crystal	space group	method	atomic volume [Å³/atom]	observed
ZnLiCsTe2	I-4m2, tetragonal	r2SCAN+rVV10	30.7	-
CaGeB2O6	R-3, rhombohedral	r²SCAN	10.0	-
TlZnLa	P63/mmc, hexagonal	r²SCAN	26.3	-
AlZr2N MAX phase	-	GGA-PBEsol	16.1	-
hexagonal Co2Ge	P63/mmc	r²SCAN	11.5	-
SnZnAsP	Cc, monoclinic	r2SCAN+rVV10	23.6	-
antiperovskite Ba3SnO	Pm-3m	r2SCAN+rVV10	32.1	volume 32.34 Å³/atom (diffraction)
SnCo8Sc3	R3m, rhombohedral	r²SCAN	13.8	-
MAX-phase chromium aluminum carbide	-	GGA-PBEsol	10.8	-
PtZnLa2O6	P21/c, monoclinic	r²SCAN	12.6	-
PdSe	P42/m	r2SCAN+rVV10	19.8	PdSe (P42/mbc): volume 19.50 Å³/atom (153 K, diffraction)
Ga2Pt3Er	P63/mmc, hexagonal	r²SCAN	16.9	-
UNiBa2O6	Fm-3m, cubic	r2SCAN+U	14.6	-
W2Y2O7	C2/m, monoclinic	r2SCAN+U	12.4	-
wolframite-type manganese tungstate	-	r²SCAN	11.4	volume 11.53 Å³/atom (diffraction)
cadmium telluride	-	r2SCAN+rVV10	34.6	volume 34.01 Å³/atom (diffraction)
Mg2Ge2SbP3	C2	r²SCAN	24.1	-
GaCaGe	P63/mmc, hexagonal	r²SCAN	22.1	volume 22.31 Å³/atom (diffraction)
alpha-zinc pyrovanadate	C2/c, monoclinic	r²SCAN	13.2	Zn2V2O7 (C2/m): volume 12.71 Å³/atom (diffraction)
SrFe2P4O14	P-1, triclinic	r2SCAN+U	12.3	volume 12.15 Å³/atom (298 K, diffraction)
PdSi2	Fm-3m	r²SCAN	16.0	-
Li3SeF	Pm-3m	r²SCAN	12.4	-
HfNi4As2	P42/mnm	r²SCAN	13.0	-
A15 IrV3	-	r²SCAN	13.4	volume 13.70 Å³/atom (diffraction)